[PBEsol] Sr2Ge3Se8 (C2/m): volume = 26.3 Å³/atom
[PBEsol] MnPd₂Ga (I4/mmm, No. 139): volume = 14.1 Å³/atom
[r2SCAN] Na₃NbSe₂Te₂ (Fmm2, No. 42): volume = 29.5 Å³/atom
[PBEsol] Sc₃IrO₆ (R3̄, No. 148): volume = 11.6 Å³/atom
[rVV10] CTe₂ (Pbcn, No. 60), P = 2 GPa: volume = 29.1 Å³/atom
[SevenNet-l3i5 (machine-learned potential)] PtPd₃Ni₄ (I4/mmm, No. 139), biaxial ε∥ = -3%, (001) plane: volume = 13.1 Å³/atom
[r2SCAN+D3(BJ)] TcF₆ (R3̄, No. 148), P = 2 GPa: volume = 12.2 Å³/atom
[PBEsol] δ-Pd₂Al₃, +2% axial strain in the [11̄00] direction: volume = 15.9 Å³/atom
[PBEsol] Sc₃YSe₃S₃ (R3, No. 146): volume = 23.0 Å³/atom
[PBEsol] Mg₂GdAg (I4/mmm, No. 139): volume = 21.4 Å³/atom
[r2SCAN] B₄N₂PSb (Cm, No. 8): volume = 11.6 Å³/atom
[rev-vdW-DF2] HfTiVTe6 (P3m1), +1.6% biaxial strain in the (0001) plane: volume = 27.6 Å³/atom
[PBEsol] V₃N (P6₃22, No. 182): volume = 11.2 Å³/atom
[r2SCAN] Mg₄Co₈Al₃Si (Pm3̄m, No. 221): volume = 11.9 Å³/atom
[rVV10] C8H12O4 (P-1), at 2 GPa: volume = 7.3 Å³/atom [measured: C8H12O4 (P-1) at ambient pressure: volume = 8.83 Å³/atom (296 K, diffraction)]
[MACE-MPA-0 (machine-learned potential)] Sn₄HgS₅ (R3̄m, No. 166): volume = 24.2 Å³/atom